Calculated properties

At the rSCAN level, Mo1 Si4 Ti1 (F222) (under uniaxial strain of +2% in the [100] direction) shows an electronic DOS in a window of about ±0.2 eV centered on the Fermi energy of 0.343 states/eV per atom.
At the PBEsol level, LiZnP (F-43m) (+1% uniaxial strain along [001]) shows an E_strain of 0.381 meV atom⁻¹.
According to AM05, Cu1 O1 (P42/mmc) (under uniaxial strain of +1% in the [110] direction) (remark: without LO-TO splitting) has a maximum zone-center phonon frequency (no LO-TO splitting) of 547 cm-1. In the lab, unstrained Cu1 O1 (monoclinic (tenorite), C2/c) shows a highest zone-centre phonon of 625 cm⁻¹ (powder, 300 K, Raman spectroscopy).
At the MACE-MPA-0 (machine-learned potential) level, Fe1 Mn1 (P4/mmm) (under uniaxial strain of +1.6% in the [001] direction) shows an atomic volume of 11 Å³ per atom.
According to r2SCAN+D3(BJ), Cr1 I2 (P21) (biaxially strained by +3% in the (010) plane) has an atomic volume of 35 Å³ per atom. In the lab, unstrained Cr1 I2 (Cmc21) shows a volume of 33.43 Å³/atom (diffraction).
At the LDA level, ordered Ba0.5Sr0.5Hf0.5Ti0.5O3 (F-43m) shows a calculated energy band gap of 2.5 eV.
At the LDA level, Fe1 Mn1 Ni1 Pt1 (Pmmm) shows an electronic DOS in a window of about ±0.2 eV centered on the Fermi energy of 1.283 states/eV per atom, a degree of spin polarisation around EF of -15.10 % and a largest atomic spin magnetic moment of 2.999 Bohr magnetons.
According to r2SCAN+SOC, ordered In0.75Ga0.25N (Pm) has a shear modulus (VRH average) of 65.67 GPa, a Hill-averaged Young's modulus of 172.0 GPa, a VRH Poisson's ratio of 0.309, an empirically estimated Vickers hardness of 9.916 GPa and a longitudinal acoustic velocity (polycrystalline average) of 5.938 km/s.
At the SevenNet-l3i5 (machine-learned potential) level, Nb1 P1 S4 (I-4) (biaxially strained by +1% in the (001) plane) shows a lowest zone-center optical phonon frequency (negative if imaginary) of 68.88 cm-1.
At the WC level, Ag1 Al1 Mo3 Nb3 (Pmm2) (under uniaxial strain of +2.4% in the [010] direction) shows an electronic DOS in a window of about ±0.2 eV centered on the Fermi energy of 1.080 states/eV per atom.
At the LDA level, Al1 In2 Pb1 Sr2 (P3m1) (under uniaxial strain of +2.4% in the [1-100] direction) shows an electronic DOS in a window of about ±0.2 eV centered on the Fermi energy of 0.458 states/eV per atom, an E_strain of 2.389 meV atom⁻¹ and a σ_uniaxial (tensile > 0) of 0.846 GPa.
According to PBE, Al1 Bi3 Ga3 P1 (Cm) has an electronic DOS in a window of about ±0.2 eV centered on the Fermi energy of 0.092 states/eV per atom.
At the PBE level, Li2PtGa (F-43m) shows a lattice parameter a of 6.070 angstrom, a ρ_calc of 8.275 g/cc and an average nearest-neighbor distance of 2.629 angstrom. In the lab, Li2PtGa (F-43m) shows a = 6.069 Å (diffraction).
At the PBE level, Hg2 Pb1 (Fd-3m) shows a ρ_calc of 12.23 g/cc, an average nearest-neighbor distance of 3.256 angstrom, a lattice parameter a of 8.710 angstrom and an average nearest-neighbor distance at the 6-coordinate Hg site of 3.079 angstrom.
According to PBEsol, As1 Cl1 Mg2 (P3m1) (biaxially strained by +1.2% in the (0001) plane) has a calculated energy band gap of 1.2 eV.
According to PBEsol, B4 Ru1 (Pnnm) (+2.4% strain along [100], no Poisson relaxation) has an electronic DOS in a window of about ±0.2 eV centered on the Fermi energy of 0.266 states/eV per atom.
At the PET-OMAD-S (machine-learned potential) level, B4 C4 Hf1 Sr1 (P4/m) shows a shear modulus (VRH average) of 126.3 GPa, a Hill-averaged Young's modulus of 308.4 GPa, an elastic stiffness constant C11 of 514.8 GPa, an elastic stiffness constant C12 of 201.0 GPa, an elastic stiffness constant C13 of 53.54 GPa and an elastic stiffness constant C33 of 218.6 GPa.
At the optB86b-vdW level, As2 Cu4 Li1 P1 (P4/mmm) (external pressure of 12 GPa) shows a calculated energy band gap of 0.0 eV.
According to PET-OMat-S (machine-learned potential), Ni5 Pt1 (Pmmm) (under uniaxial strain of -2% in the [001] direction) has an atomic volume of 12 Å³ per atom.
At the MACE-MPA-0 (machine-learned potential) level, ordered ScIn0.5Ga0.5O3 (R3) (under uniaxial strain of -2.4% in the [11-20] direction) shows an atomic volume of 12 Å³ per atom.
At the PET-MAD-S 1.6 (machine-learned potential) level, B3 In1 Sb4 (P-43m) shows an atomic volume of 22 Å³ per atom.
According to r2SCAN, Cs2 F12 Fe3 Li1 (C2/m) has a largest atomic spin magnetic moment of 4.280 Bohr magnetons.
According to PBEsol, Ge1 Ni1 Pt1 Si1 (Pm) ((100)-plane biaxial strain: +2%, cell clamped out of plane) has an average nearest-neighbor distance of 2.380 angstrom, a minimum first-shell coordination distance d_min of Pt of 2.385 angstrom and a longest Pt bond length in the first coordination shell of 2.932 angstrom.
At the PET-OMat-S (machine-learned potential) level, LaLuAl2O6 (I-42m) (+1.2% biaxial strain in the (100) plane) shows an E_strain of 3.755 meV atom⁻¹ and an average in-plane normal stress (+ tensile, − compressive) of 4.649 GPa.
At the PBE level, Hf2VN3 (Immm) (spins ferromagnetic) shows a net spin moment of 0.2 μB per atom.
According to r2SCAN, L12 FeNi3 (under uniaxial strain of +1.5% in the [001] direction) has a calculated energy band gap of 0.0 eV.
At the PET-OMat-S (machine-learned potential) level, B4 N3 P1 (P-43m) shows an atomic volume of 7 Å³ per atom.
According to PBE, Ge1 O4 Ti1 (Cmmm) ((001)-plane biaxial strain: +1.6%, cell clamped out of plane) (remark: without LO-TO splitting) has a maximum zone-center phonon frequency (no LO-TO splitting) of 736 cm-1.
At the PBE level, Al10 Ga2 Mn3 (Cm) shows a formation enthalpy of -0.2 eV atom⁻¹.
According to PBE, TaRu3 (Pm-3m) (on the lattice of TaCo3) (remark: without LO-TO splitting) has a maximum zone-center phonon frequency (no LO-TO splitting) of 329 cm-1.
At the PET-OMat-S (machine-learned potential) level, C14 Laves phase NbFe2 (P63/mmc) (biaxially strained by +2% in the (0001) plane) shows an atomic volume of 13 Å³ per atom.
At the PBE+D3(BJ) level, Bi1 Sb1 (Fm-3m) shows a shear modulus (VRH average) of 28.34 GPa, a Hill-averaged Young's modulus of 72.90 GPa and a total energy with respect to the R3m structure of 30.65 meV atom⁻¹.